DFT results

With hybrid DFT (HSE06), we obtain for D022 tantalum trialuminide (-1% equibiaxial strain in (001)) a lowest Γ-point phonon frequency excluding acoustic modes (imaginary reported as negative) of 166.7 1/cm.

With TPSSh, we obtain for InAlPAs (space group R3m) (under an applied pressure of 2 GPa) a computed Eg of 2.01 eV.

Calculations on Ag2MnPbTe4 (space group I-42m) with WC yield a mean atomic volume of 32.7 Å^3/atom.

Calculations on molybdenum(IV) selenide (space group P6_3mc) with r²SCAN+rVV10 yield a lowest Γ-point phonon frequency excluding acoustic modes (imaginary reported as negative) of 27.04 1/cm.

Calculations on HP-bismuth trioxide (space group P31c) (-1.6% equibiaxial strain in (0001)) with DFT (PBEsol) yield a lowest Γ-point phonon frequency excluding acoustic modes (imaginary reported as negative) of 46.74 1/cm, an average high-frequency dielectric constant of 8.057, a direction-averaged n(0) of 2.838 and a Δn (ne − no) of -0.008. In the lab, unstrained Bi2O3 (α, P21/c) shows a refractive index of 2.43 (at 589 nm).

With DFT (r2SCAN), we obtain for MgZnSeS (space group P1) (-1.2% equibiaxial strain in (001)) (remark: without LO-TO splitting) a highest phonon wavenumber at q = 0 (without LO–TO splitting) of 358 1/cm.

With hybrid DFT (HSE06), we obtain for CaYPt2 (space group P4/mmm) (+1.5% uniaxial strain along [001]) (remark: doubtful) an average band velocity magnitude at EF of 6.511 10⁵ m/s.

With hybrid DFT (HSE06), we obtain for ZrAgCu4 (space group F-43m) a density of states within about 0.2 eV of the Fermi energy of 0.414 states/eV per atom.

With DFT-LDA, we obtain for cubic gallium(III) antimonide an E_form of -0.14 eV/atom. Measurements on it find a formation enthalpy of -41.8 kJ/mol, or -0.217 eV/atom (298 K).

With DFT-LDA, we obtain for Ta2GeSi3 (space group Amm2) (remark: doubtful: it includes the strain energy of another functional's geometry) an E_form of -0.41 eV/atom.

Calculations on CaPtZn2 (space group P4/mmm) with r²SCAN+SOC (remark: doubtful) yield an average band velocity magnitude at EF of 7.651 10⁵ m/s.

With r²SCAN+SOC, we obtain for LaPtZn (space group P-6m2) a density of states within about 0.2 eV of the Fermi energy of 0.637 states/eV per atom.

Calculations on Lu2ZnSb (space group Amm2) with DFT (PBEsol) (remark: without LO-TO splitting) yield a highest phonon wavenumber at q = 0 (without LO–TO splitting) of 178 1/cm.

Calculations on K3SbTe3 (space group R3m) with DFT-LDA yield a computed lowest direct band-gap energy E_dir of 0.616 eV.

Calculations on TiNiIn5 (space group P4/mmm) with HSE12 yield a density of states within about 0.2 eV of the Fermi energy of 0.360 states/eV per atom.

Calculations on FrKCl2 (space group R-3m) with revPBE0+SOC yield a computed lowest direct band-gap energy E_dir of 6.657 eV.

With hybrid DFT (HSE06), we obtain for RhNiCu2 (space group Fm-3m) a density of states within about 0.2 eV of the Fermi energy of 0.525 states/eV per atom, a near-EF spin polarization of -53.57 % and a largest on-site spin moment of 1.306 Bohr magnetons.

Calculations on indium sulphide (space group C2/m) ((001)-plane biaxial strain: +3%, cell clamped out of plane) with DFT (PBEsol) (remark: doubtful) yield an average high-frequency dielectric constant of 8.289 and a direction-averaged n(0) of 2.879. As measured, In2S3 (γ, P-3m1) has a refractive index of 3.06 (300 K, As-doped). As measured, unstrained In2S3 (I41/amd) has an electronic permittivity of 6.5.

Calculations on FeNbVO6 (space group P1) with DFT (PBEsol) yield a lowest Γ-point phonon frequency excluding acoustic modes (imaginary reported as negative) of 101.2 1/cm.

Calculations on Pt2Pd2Cd (space group Immm) with DFT (PBEsol) yield a bulk modulus B of 204 GPa.

Calculations on KRuO3 (space group P2_1/m) with hybrid DFT (HSE06) yield a magnetic moment per atom of 0.20 Bohr magnetons per atom.

Calculations on 2H-tungsten disulphide (space group P6_3/mmc) (+1.5% equibiaxial strain in (0001)) with MACE-MPA-0+D3(BJ) (machine-learned potential) yield a mean atomic volume of 18.3 Å^3/atom. Measurements on unstrained WS2 (P63/mmc) find a volume of 17.68 Å³/atom (diffraction).

Calculations on Lu2N (space group R-3m) (on the lattice of Y2N) with rVV10 (remark: without LO-TO splitting) yield a highest phonon wavenumber at q = 0 (without LO–TO splitting) of 322 1/cm.

With DFT (PBEsol), we obtain for Ti2AuZn (space group I4/mmm) a c13 of 123.4 GPa, a c33 of 217.8 GPa, a c44 of 97.08 GPa, a ħω_p (directional average) of 5.712 eV, a Drude plasma frequency for light polarized in the basal plane of 6.224 eV and an ωp ∥ c of 4.516 eV.

Calculations on ordered Si0.5Sn0.5 (space group R3m) with HISS yield a computed lowest direct band-gap energy E_dir of 1.275 eV.

With DFT (PBEsol), we obtain for Cs2BeO2 (space group I4/mmm) a mean atomic volume of 23.4 Å^3/atom.

With r²SCAN+SOC, we obtain for Hf2TiAlC4 (space group Pmmm) an E_form of -0.60 eV/atom.

With DFT (PBEsol), we obtain for MgScAlS4 (space group Imma) a CBM effective mass of 0.38 m_e.

With DFT (r2SCAN), we obtain for W3Zn2CdGe6 (space group Fmmm) a density ρ of 10.64 g/cc, a mean nearest-neighbor separation of 2.689 angstrom, a lattice parameter a of 5.483 angstrom, a b-axis lattice constant of 7.920 angstrom, a c of 17.69 angstrom and a mean Ge-site bond distance (CN = 12) of 2.836 angstrom.

Calculations on B2 VRu (space group Pm-3m) (+4.5% uniaxial strain along [111]) with PET-OMAD-S (machine-learned potential) yield a mean atomic volume of 13.3 Å^3/atom. Measurements on unstrained VRu (Pm-3m) find a volume of 13.37 Å³/atom (diffraction).

Calculations on V4C2PS (space group P-6m2) with DFT (r2SCAN) yield a density of states within about 0.2 eV of the Fermi energy of 0.545 states/eV per atom.

With hybrid DFT (HSE06), we obtain for K2PdH2 (space group I4/mmm) a computed Eg of 1.55 eV.